DFT results

compound  symmetry  case  functional  remark  result  experiment
tantalum arsenide TaAs2  I4/mmm  -  GGA-PBEsol  -  D(E) averaged from about 0.2 eV below to about 0.2 eV above EF 0.435 states/eV per atom; Fermi velocity averaged over the Fermi surface 9.083 10⁵ m/s; GH 90.94 GPa; aggregate Young's modulus Y (VRH) 229.4 GPa; stiffness matrix element C11 269.2 GPa; stiffness matrix element C12 123.1 GPa  -
A7 Sb  -  -0.5% uniaxial strain parallel to [1-100]  LDA (VWN)  doubtful  D(E) averaged from about 0.2 eV below to about 0.2 eV above EF 0.080 states/eV per atom  -
HfF2  I4/mmm  -  LDA  -  D(E) averaged from about 0.2 eV below to about 0.2 eV above EF 0.544 states/eV per atom; Fermi velocity averaged over the Fermi surface 3.763 10⁵ m/s  -
zirconium niobium nitride Zr3NbN4  Pm-3m  -  GGA-PBE  -  D(E) averaged from about 0.2 eV below to about 0.2 eV above EF 0.416 states/eV per atom  -
rock-salt ZrC  Fm-3m  at a pressure of 4 GPa  PW91  -  D(E) averaged from about 0.2 eV below to about 0.2 eV above EF 0.149 states/eV per atom  -
osmium silicide OsSi  Pm-3m  -  GGA-PBEsol  -  D(E) averaged from about 0.2 eV below to about 0.2 eV above EF 0.129 states/eV per atom; GH 142.4 GPa; aggregate Young's modulus Y (VRH) 371.7 GPa; stiffness matrix element C11 623.8 GPa; stiffness matrix element C12 164.4 GPa; stiffness matrix element C44 102.4 GPa  -
Ru-Rh compound RuRh  P-3m1  -  r²SCAN  -  D(E) averaged from about 0.2 eV below to about 0.2 eV above EF 0.978 states/eV per atom; Fermi velocity averaged over the Fermi surface 4.750 10⁵ m/s; intraband plasma frequency ωp (isotropic average) 7.608 eV; Drude ħω_p (ab-plane component) 8.102 eV; intraband plasma energy for polarisation parallel to the c axis 6.508 eV; ρ × λ (directional average) 4.937 10⁻¹⁶ Ω m²  -
B2 YMg  Pm-3m  +0.8% uniaxial strain parallel to [110]  GGA-PBEsol  -  D(E) averaged from about 0.2 eV below to about 0.2 eV above EF 1.242 states/eV per atom; Fermi velocity averaged over the Fermi surface 2.894 10⁵ m/s; intraband plasma frequency ωp (isotropic average) 3.778 eV; ρ × λ (directional average) 11.35 10⁻¹⁶ Ω m²; total energy per atom referenced to zero strain 0.338 meV/atom; stress along the uniaxial loading direction (positive for tension) 0.467 GPa  -
zirconium vanadium carbide ZrVC  R3m  at the lattice parameters of ZrTiC  r²SCAN  -  D(E) averaged from about 0.2 eV below to about 0.2 eV above EF 0.867 states/eV per atom; Fermi velocity averaged over the Fermi surface 2.872 10⁵ m/s  -
Nb-Cu compound NbCu  P6_3/mmc  -  GGA-PBEsol  doubtful  D(E) averaged from about 0.2 eV below to about 0.2 eV above EF 0.610 states/eV per atom; Fermi velocity averaged over the Fermi surface 2.825 10⁵ m/s  -
hexagonal close-packed Re  -  -  PBE+SOC  -  D(E) averaged from about 0.2 eV below to about 0.2 eV above EF 0.763 states/eV per atom; Fermi velocity averaged over the Fermi surface 5.271 10⁵ m/s  -
iridium boride Ir2B  Fm-3m  -  GGA-PBEsol  -  D(E) averaged from about 0.2 eV below to about 0.2 eV above EF 0.960 states/eV per atom; Fermi velocity averaged over the Fermi surface 6.444 10⁵ m/s; intraband plasma frequency ωp (isotropic average) 10.53 eV; ρ × λ (directional average) 3.501 10⁻¹⁶ Ω m²  -
body-centered cubic Nb  -  +1.5% equibiaxial strain in (001)  GGA-PBEsol  -  D(E) averaged from about 0.2 eV below to about 0.2 eV above EF 1.514 states/eV per atom; Fermi velocity averaged over the Fermi surface 5.533 10⁵ m/s; intraband plasma frequency ωp (isotropic average) 9.244 eV; Drude ħω_p (ab-plane component) 9.140 eV; intraband plasma energy for polarisation parallel to the c axis 9.448 eV; ρ × λ (directional average) 3.883 10⁻¹⁶ Ω m²  unstrained Nb (Im-3m): plasma energy 7.91 eV (from infrared Drude fit, optical), plasma energy 7.21 eV (from infrared Drude fit, optical), product of resistivity and mean free path 3.7 10⁻¹⁶ Ω m² (the empirical constant of Goodman and Kuhn)
rock-salt TaC  -  at a pressure of 5 GPa  GGA-PBEsol  -  D(E) averaged from about 0.2 eV below to about 0.2 eV above EF 0.307 states/eV per atom; Fermi velocity averaged over the Fermi surface 9.744 10⁵ m/s; intraband plasma frequency ωp (isotropic average) 8.369 eV; ρ × λ (directional average) 6.898 10⁻¹⁶ Ω m²  TaC (Fm-3m) at ambient pressure: plasma energy 7.9 eV (fit to optical phase data)
Ti-Ga compound Ti2Ga  P6_3/mmc  -  r²SCAN  -  D(E) averaged from about 0.2 eV below to about 0.2 eV above EF 1.070 states/eV per atom  -
Mo  Im-3m  at 5 GPa  r²SCAN  -  D(E) averaged from about 0.2 eV below to about 0.2 eV above EF 0.560 states/eV per atom; Fermi velocity averaged over the Fermi surface 8.390 10⁵ m/s  -
ordered MoAs0.5Sb0.5  P-6m2  -  GGA-PBEsol  -  D(E) averaged from about 0.2 eV below to about 0.2 eV above EF 0.561 states/eV per atom; Fermi velocity averaged over the Fermi surface 4.723 10⁵ m/s; GH 95.67 GPa; aggregate Young's modulus Y (VRH) 243.4 GPa; stiffness matrix element C11 244.7 GPa; stiffness matrix element C12 103.2 GPa  -
lanthanum gold germanide LaAuGe  P6_3mc  +1.5% equibiaxial strain in (0001)  LDA  doubtful  D(E) averaged from about 0.2 eV below to about 0.2 eV above EF 0.103 states/eV per atom  -
YPt2  Fd-3m  -  r²SCAN  -  D(E) averaged from about 0.2 eV below to about 0.2 eV above EF 0.502 states/eV per atom; intraband plasma frequency ωp (isotropic average) 3.717 eV; ρ × λ (directional average) 17.94 10⁻¹⁶ Ω m²  -
Ga2PSb  P3m1  -  WC  -  D(E) averaged from about 0.2 eV below to about 0.2 eV above EF 0.058 states/eV per atom  -
L10 CuNi  P4/mmm  -  r²SCAN  doubtful  D(E) averaged from about 0.2 eV below to about 0.2 eV above EF 1.030 states/eV per atom  -
Ti2Li  I4/mmm  -  LDA  -  D(E) averaged from about 0.2 eV below to about 0.2 eV above EF 0.841 states/eV per atom; Fermi velocity averaged over the Fermi surface 2.832 10⁵ m/s  -
SrPt2  Fd-3m  -  r²SCAN  -  D(E) averaged from about 0.2 eV below to about 0.2 eV above EF 0.620 states/eV per atom; intraband plasma frequency ωp (isotropic average) 4.499 eV; ρ × λ (directional average) 12.45 10⁻¹⁶ Ω m²  -
Ti-Ag-Ga compound TiAgGa2  P3m1  at the lattice parameters of TiAgAl2  optB88-vdW  -  D(E) averaged from about 0.2 eV below to about 0.2 eV above EF 0.814 states/eV per atom; Fermi velocity averaged over the Fermi surface 2.548 10⁵ m/s  -
Heusler Pd2LiGe  -  -  GGA-PBEsol  -  D(E) averaged from about 0.2 eV below to about 0.2 eV above EF 0.445 states/eV per atom; Fermi velocity averaged over the Fermi surface 7.158 10⁵ m/s  -
hafnium carbide HfC2  P6/mmm  at the lattice parameters of HfB2  r²SCAN  -  D(E) averaged from about 0.2 eV below to about 0.2 eV above EF 0.284 states/eV per atom; Fermi velocity averaged over the Fermi surface 8.530 10⁵ m/s  -
rock-salt HfC  Fm-3m  +1% biaxial strain in the (001) plane  PBEsol+SOC  -  D(E) averaged from about 0.2 eV below to about 0.2 eV above EF 0.136 states/eV per atom; total energy per atom referenced to zero strain 4.461 meV/atom; average in-plane stress (σxx + σyy)/2 (tensile > 0) 5.791 GPa  -
Hf-Au-Zn compound HfAu2Zn  Fm-3m  -  LDA  -  D(E) averaged from about 0.2 eV below to about 0.2 eV above EF 0.394 states/eV per atom  -
barium magnesium silicide BaMg2Si2  I4/mmm  -  r²SCAN  -  D(E) averaged from about 0.2 eV below to about 0.2 eV above EF 0.170 states/eV per atom  -
rhodium oxide RhO2  P4_2/mnm  -  GGA-PBE  -  D(E) averaged from about 0.2 eV below to about 0.2 eV above EF 0.609 states/eV per atom  -
hafnium silicide Hf2Si  I4/mcm  at the lattice parameters of Ta2Si  r²SCAN  -  D(E) averaged from about 0.2 eV below to about 0.2 eV above EF 0.351 states/eV per atom  -
CaCu5-type Cu5La  P6/mmm  -  r²SCAN  -  D(E) averaged from about 0.2 eV below to about 0.2 eV above EF 0.639 states/eV per atom  -